In₃GaAl₂P₆ in P3m1, No. 156
functional: GGA-PBEsol
remark: without LO-TO splitting
top optical phonon: 445 cm-1

PtSn₄ in Ccce, No. 68, (001)-plane biaxial strain: -3.6%
functional: rSCAN
density of states within about 0.2 eV of the Fermi level: 0.267 states/eV per atom

YSc₂InN₄ in P2/m, No. 10, [001] axis strained by +1%, remaining dimensions unchanged
functional: GGA-PBE
remark: doubtful
mean electronic relative permittivity: 10.19
long-wavelength refractive index (mean over directions): 3.192

SrTiO₃ in R3m, No. 160
functional: GGA-PBEsol
energy of formation: -3.2 eV/atom
lab value: SrTiO3 (cubic, Pm-3m): formation enthalpy -1684 kJ/mol

LaBiIn₂O₆ in P3̄m1, No. 164
functional: WC
remark: doubtful: it includes the strain energy of another functional's geometry
energy of formation: -2.0 eV/atom

HfNbTi₂O₈ in Cm, No. 8, (001)-plane biaxial strain: +0.75%
functional: SevenNet-l3i5 (machine-learned potential)
energy relative to the unstrained cell: 1.270 meV/atom
mean in-plane stress, positive in tension: 1.997 GPa

HfZn₂ in Fd3̄m, No. 227, in the HfCo₂ lattice
functional: r²SCAN
Poisson's ratio (Hill average): 0.312
longitudinal speed of sound in a polycrystal: 5.421 km/s
transverse speed of sound in a polycrystal: 2.833 km/s
elastic Debye temperature: 395.1 K
lab value: unstrained HfZn2 (cubic Laves phase, MgCu2 type, Fd-3m): Debye temperature 289 K (polycrystal, calorimetric, at 0 K, zero field)

ordered InGa₀.₅Al₀.₅O₃ in R3, No. 146, uniaxial strain ∥ [0001]: +1%
functional: GGA-PBE
volume: 11 Å³/atom

ordered BaZr₀.₅Ti₀.₅O₃ in Fm3̄m, No. 225
functional: r²SCAN
volume: 14 Å³/atom

NiFeF5 in C2/c
functional: r²SCAN
largest spin moment on one atom: 4.270 μB

Ca₂Sb in I4/mmm, No. 139, in the Ca₂Bi lattice
functional: PET-MAD-S 1.6 (machine-learned potential)
elastic constant C44: 25.22 GPa
Poisson's ratio (Hill average): 0.189
longitudinal speed of sound in a polycrystal: 4.434 km/s
transverse speed of sound in a polycrystal: 2.746 km/s
elastic Debye temperature: 281.4 K

CoP in P6₃/mmc, No. 194
functional: AM05
energy of formation: -0.6 eV/atom
lab value: CoP (Pnma): formation enthalpy -146 kJ/mol (298 K)

PdNiTe₄ in P2/m, No. 10
functional: LDA (VWN)
density of states within about 0.2 eV of the Fermi level: 0.485 states/eV per atom

ScInGa₂O₆ in R3, No. 146, (0001)-plane biaxial strain: +0.75%
functional: MACE-MPA-0 (machine-learned potential)
volume: 11 Å³/atom

ordered Sn₀.₁Si₀.₄Ge₀.₅ in Cm, No. 8
functional: GGA-PBE
volume: 24 Å³/atom

Sc₂In₃Al₂N₇ in R3m, No. 160, [0001] axis strained by +1.5%, remaining dimensions unchanged
functional: r²SCAN
computed smallest direct gap: 2.308 eV

HfPdS₄ in P2/m, No. 10
functional: r²SCAN+rVV10
bulk modulus: 39 GPa

MoReS₄ in P6̄m2, No. 187
functional: rev-vdW-DF2
net moment: 0.1 μB/atom

Ba2NdSbO6 in R-3, -1.2% uniaxial strain along [0001]
functional: CHGNet 0.3.0 (machine-learned potential)
volume: 16 Å³/atom
lab value: unstrained Ba2NdSbO6 (Fm-3m): volume 15.59 Å³/atom (diffraction)

ordered ZrSi₀.₅Ge₀.₅ in Pmmm, No. 47
functional: LDA
volume: 18 Å³/atom

VSiC₂ in P3m1, No. 156
functional: PET-OMat-S (machine-learned potential)
energy of formation: 0.0 eV/atom

α-LiGaO₂ in R3̄m, No. 166
functional: MACE-MPA-0 (machine-learned potential)
volume: 9 Å³/atom
lab value: LiGaO2 (Pna21): volume 10.75 Å³/atom (diffraction)

AuAgSn₂ in P6̄m2, No. 187
functional: PET-OMat-S (machine-learned potential)
shear modulus (Hill average): 13.15 GPa
Young's modulus (Hill average): 36.83 GPa
elastic constant C11: 72.64 GPa
elastic constant C12: 61.01 GPa
elastic constant C13: 45.60 GPa
elastic constant C33: 105.8 GPa

CrN in P6̄m2, No. 187, in the MoN lattice
functional: GGA-PBEsol
lowest optical phonon at the zone centre (negative if imaginary): 172.6 cm⁻¹